Calculated properties

Task: estimate the r²SCAN result for ordered Mg0.5Zn0.5O (P4/mmm) (pressure: 15 GPa).
Answer: change in volume -6.888 %

Task: estimate the LDA result for Ag2CO3 (P21/m).
Answer: computed band gap 0.42 eV
In the lab, Ag2CO3 (P21/m) shows a band gap of 2.5 eV (monoclinic).

Task: estimate the GGA-PBEsol result for Sr3Mg2Cu2As4 (P-3m1).
Answer: volume 22.9 Å³ per atom

Q: What does MACE-MPA-0 (machine-learned potential) give for Nb3Zn2In (P4/mmm) (remark: without LO-TO splitting)?
A: The highest zone-center phonon frequency is 214 cm⁻¹.

Q: What does rSCAN give for CoNiCuAl2 (P3m1) (+3% shear, axes [0001] and [1-100])?
A: The density of states within about 0.2 eV of the Fermi level is 0.542 states/eV per atom.

Task: estimate the rVV10 result for ZrSnSe2Te2 (P3m1) (same cell size and shape as ZrTiSe2Te2) (remark: without LO-TO splitting).
Answer: highest zone-center phonon frequency 238 cm⁻¹

Q: What does DD-r2SCANH give for NaRhO2 (Fd-3m)?
A: The computed smallest direct gap is 3.322 eV.
Experiment gives NaRhO2 (R-3m) a band gap of 1.8 eV (298 K, UV-vis diffuse reflectance).

Q: What does GGA-PBEsol give for TiNbAgAl5 (P4/mmm)?
A: The lowest optical phonon at the zone centre (negative if imaginary) is 48.71 cm⁻¹.

Task: estimate the r²SCAN result for Y2ScPt6Pd3 (C2/m) (-0.75% (010) biaxial strain).
Answer: lowest optical phonon at the zone centre (negative if imaginary) 75.60 cm⁻¹

Q: What does GGA-PBEsol give for Ti3N (Cmmm)?
A: The Poisson's ratio (Hill average) is 0.304, the longitudinal speed of sound in a polycrystal is 6.965 km/s, the transverse speed of sound in a polycrystal is 3.695 km/s and the elastic Debye temperature is 517.7 K.

Q: What does r²SCAN give for W5AlN6 (P3m1)?
A: The density of states within about 0.4 eV of the Fermi level is 0.539 states/eV per atom.

Q: What does RPA@r2SCAN give for Al4HfZrN4 (P2/m)?
A: The energy of mixing from Al2ZrN2 and Al2HfN2 in the R-3m structure is 2.300 meV/atom.

Task: estimate the GGA-PBEsol result for In2GaN2As (P3m1) (remark: without LO-TO splitting).
Answer: highest zone-center phonon frequency 581 cm⁻¹

Q: What does GGA-PBEsol give for Ba2SrLa4O9 (R3)?
A: The static dielectric constant is 35.2.

Q: What does HSE06+D3(BJ) give for Tl4O4ClFI2 (Fmm2) (remark: doubtful)?
A: The computed band gap is 0.44 eV.

Task: estimate the HSE result for FeNi4 (Immm) (-1.5% (100) biaxial strain).
Answer: density of states within about 0.2 eV of the Fermi level 0.291 states/eV per atom, spin polarisation near the Fermi level -28.07 %, largest spin moment on one atom 3.373 μB, energy relative to the unstrained cell 0.895 meV/atom and mean in-plane stress, positive in tension -4.041 GPa